Crystal & Space group & System & Functional & Remark & Result & expt. \\
\hline
La2MnGa6 & - & (111) film, about 10 Å thick (on the ordered crystal's own axes) & PBEsol & - & vacuum work function 3.91 eV & - \\
Al2AsSb & P3m1 & - & PET-OMAD-S (machine-learned potential) & - & cell volume per atom 25.9 Å3/atom & - \\
AlBr2Cl4Sc & P-1 & - & PET-OMat-S (machine-learned potential) & - & cell volume per atom 25.1 Å3/atom & - \\
yttrium niobate (100) surface & P21 & 10.4 Å thick film & PBE & - & average nearest-neighbor distance 1.989 Å; separation of the film's two opposite outermost atomic planes 9.665 Å; shortest nearest-neighbor distance 1.812 Å & - \\
AgCu2 (10-10) surface & P-3m1 & 11.7 Å thick film & r2SCAN & - & computed Eg 0.00 eV & - \\
YBiAl2O6 & R32 & Ti substituting for Y, 1 in 4 & PBE & doubtful & total spin magnetic moment of the cell 0.999 Bohr magnetons & - \\
C2GaV & P63mc & - & PBEsol & - & elastic constant C33 211.1 GPa; elastic constant C44 46.87 GPa; Poisson's ratio (Hill) 0.351; polycrystalline P-wave velocity 7.038 km s⁻¹; transverse sound velocity vt of the polycrystalline aggregate 3.367 km s⁻¹; Debye temperature from elastic wave velocities 492.2 K & - \\
alpha-Mn-type Re24Ti5 & - & neutral Va_Ti center (next to 15 Re and 1 Ti), 29-atom supercell, Re-rich conditions & PBEsol & - & ΔEf 2.61 eV & - \\
Al3Cu2Ni (10-10) surface & P-3m1 & 14.3 Å thick film & revPBE & - & electronic DOS in a window of about ±0.2 eV centered on the Fermi energy 0.264 states/eV per atom & - \\
HfN5Ti4 & C2/m & P_N center (next to 2 Hf and 4 Ti), on 1 of 15 sublattice sites & r2SCAN & doubtful: it includes the strain energy of another functional's geometry & energy of substitution 4.05 eV & - \\
AuCoCu2Sn4 & P3m1 & - & PET-OMat-S (machine-learned potential) & - & elastic constant C44 39.80 GPa & - \\
Cr2GeSe6Si & - & 2D form & HSE06 & - & highest spin moment of any atom 3.194 Bohr magnetons & - \\
ClHOTi & Pmm2 & - & PBEsol & - & unit cell dimension a 2.964 Å; unit-cell parameter b 2.987 Å; lattice parameter c 5.431 Å & - \\
Ge3N8Si3 & Pm & neutral Va_Ge center (site 2 of 3), 28-atom supercell & PBEsol & - & mean outward relaxation of the nearest neighbours around the defect 0.038 Å; greatest distance moved by any host atom 0.200 Å & - \\
fcc platinum & - & - & PBEsol & - & unit cell dimension a 3.915 Å & a = 3.924 Å (fcc) \\
chalcopyrite copper indium diselenide (110) surface & - & 8.2 Å thick film & PBEsol & - & surface formation energy 0.41 J m⁻² & - \\
In2SSe & P-3m1 & 2D form, layer count 2 & LDA (VWN) & - & computed Eg 1.00 eV & - \\
rock-salt AlAs & Fm-3m & - & LDA & - & electronic DOS in a window of about ±0.4 eV centered on the Fermi energy 0.376 states/eV per atom & - \\
BaO9Pb2TiZr2 & P3m1 & - & PBE & - & average ε∞ 6.247; long-wavelength index of refraction (isotropic average) 2.499; optical birefringence (extraordinary minus ordinary) -0.091 & - \\
AlGaO3 (11-20) surface & R3c & 7.3 Å thick film & MACE-MPA-0 (machine-learned potential) & - & surface formation energy 1.54 J m⁻² & - \\
rhombohedral lanthanum gallate (11-20) surface & - & 5.5 Å thick film & PBEsol & - & ionization energy 5.99 eV & - \\
4H-zinc sulphide & - & - & HSE06@PBE & - & computed Eg 3.20 eV & band gap = 3.85 eV (4H) \\
chalcopyrite magnesium germanium arsenide (110) surface & - & 10.6 Å thick film & HSE06 & - & computed minimum direct band gap 1.577 eV & - \\
boron phosphide & P63/mmc & 2D form, layer count 3 & LDA & - & CBM depth below vacuum 5.29 eV & - \\
O10Ta3V & Pm & N_O center (site 2 of 10), 5% N-doped & PBE & - & computed widest DOS gap near the Fermi level EF 0.420 eV; computed gap between the highest occupied and lowest unoccupied levels 0.420 eV & - \\
RuCuAl2 & Cmme & (110) surface, 4.3 Å film & PBE & - & electronic DOS in a window of about ±0.2 eV centered on the Fermi energy 0.521 states/eV per atom & - \\
4H-germanium & - & neutral H_i center, 32-atom cell, μi = μi(pure element) & PBE & doubtful & ΔEf 1.23 eV & - \\
CdPbTe2 & R-3m & - & PBEsol & - & frequency of the lowest Γ-point optical mode (negative values denote imaginary frequencies) 54.89 cm⁻¹ & - \\
GeN2OSi & P21 & - & r2SCAN & - & computed Eg 4.41 eV & - \\
Ge2IrNiPd2 (010) surface & P21/m & 5.7 Å thick film & PBE & - & vacuum work function 4.81 eV & - \\
GeNi2Si (110) surface & Pmm2 & 9.0 Å thick film & PBE & - & vacuum work function 4.51 eV & - \\
AsFe2O6Sb & R3m & neutral Va_O center (2-fold site), 30-atom supercell & PBE & - & mean outward relaxation of the nearest neighbours around the defect 0.498 Å; greatest distance moved by any host atom 0.801 Å & - \\